First-principles data

Al₂ZnGeN₄ [No. 121] by BEEF-vdW -> volume per atom 11.2 Å³ per atom
HgCd₃STe₃ [No. 6], pressurized to 1.5 GPa by r2SCANh -> volume per atom 31.5 Å³ per atom
Sb₂Ga₂PAs₃ [No. 25] by DFT-LDA -> volume per atom 26.1 Å³ per atom
Al₂Ga₂AsSb₃ [No. 156], ε_biax = -1% in the (112̄0) plane by HSE -> volume per atom 27.3 Å³ per atom
chalcopyrite cadmium germanium diphosphide [No. 122], ε_biax = -3% in the (110) plane by MACE-MPA-0 (machine-learned potential) -> volume per atom 22.5 Å³ per atom [experimental value: unstrained CdGeP2 (I-42d): volume = 22.15 Å³/atom (diffraction)]
In4Al2AsPSb4 [C2] by SevenNet-0+D3(BJ) (machine-learned potential) -> volume per atom 30.0 Å³ per atom
TaTlKCsSe₄ [No. 23] by MACE-MPA-0+D3(BJ) (machine-learned potential) -> volume per atom 33.0 Å³ per atom
cubic perovskite MoBaO₃, ε_[001] = -0.5%, uniaxial by OFR2 -> volume per atom 13.0 Å³ per atom
rhombohedral antimony tritelluride, ε_[11̄00] = +0.8%, uniaxial by r2SCAN+D3(BJ) -> volume per atom 32.8 Å³ per atom [experimental value: unstrained Sb2Te3 (R-3m): volume = 31.97 Å³/atom (302 K, diffraction)]
beta-lithium aluminide [No. 227] by GGA-PBEsol -> volume per atom 15.8 Å³ per atom
MoNaLiSe₄ [No. 82] by GGA-PBEsol -> volume per atom 31.0 Å³ per atom
NbPtTl [F-43m] by r²SCAN -> volume per atom 20.7 Å³ per atom
MgBaPH [No. 186] by PET-OMAD-S+D3(BJ) (machine-learned potential) -> volume per atom 21.5 Å³ per atom
SrZnO2 [Pnma] by HSE -> volume per atom 13.8 Å³ per atom [experimental value: volume = 13.90 Å³/atom (diffraction)]
Ta₃NaCs₂O₉ [No. 164] by DFT-LDA -> volume per atom 13.0 Å³ per atom
Ruddlesden-Popper Ba2ZrO4 [I4/mmm] by GGA-PBEsol -> volume per atom 16.6 Å³ per atom [experimental value: volume = 17.16 Å³/atom (diffraction)]
IrNbTa₂ [No. 123] by r²SCAN -> volume per atom 16.8 Å³ per atom
SnGeO3 [R3m] by BEEF-vdW -> volume per atom 12.4 Å³ per atom
CuRh₄ [No. 87] by GGA-PBEsol -> volume per atom 13.1 Å³ per atom
In₃NaP₂S₂ [No. 115] by PET-OMAD-S (machine-learned potential) -> volume per atom 26.1 Å³ per atom
Ta5Si [Cmmm] by rev-vdW-DF2 -> volume per atom 17.2 Å³ per atom
InTeS [No. 63], pressurized to 3 GPa by GGA-PBEsol -> volume per atom 24.1 Å³ per atom
Ta₂LiNaS₄ [No. 164] by PET-OMAD-S (machine-learned potential) -> volume per atom 16.3 Å³ per atom
Pd₃W [No. 139] by r²SCAN -> volume per atom 14.8 Å³ per atom
K2NiF4-type Ca2SiO4 [I4/mmm], +2% biaxial strain in the (100) plane by GGA-PBEsol -> volume per atom 10.8 Å³ per atom [experimental value: unstrained Ca2SiO4 (P21/c): volume = 12.37 Å³/atom (diffraction)]
HfYAs [No. 129] by GGA-PBEsol -> volume per atom 21.3 Å³ per atom
In₆P₄AsSb [No. 156] by HISS -> volume per atom 27.0 Å³ per atom
SnMg₂GeO₆ [No. 12] by rigid-ion Morse (force field) -> volume per atom 10.2 Å³ per atom
ZrSi [F-43m] by GGA-PBEsol -> volume per atom 27.2 Å³ per atom [experimental value: ZrSi (Cmcm): volume = 17.49 Å³/atom (diffraction)]
InAl₃P₃Bi [No. 156], pressurized to 4.5 GPa by HSE -> volume per atom 23.0 Å³ per atom
ordered MgSe₀.₅Te₀.₅ [No. 122] by SCAN+rVV10 -> volume per atom 29.4 Å³ per atom
GaInAsSb [No. 99], ε_biax = +0.75% in the (001) plane by optPBE-vdW -> volume per atom 27.8 Å³ per atom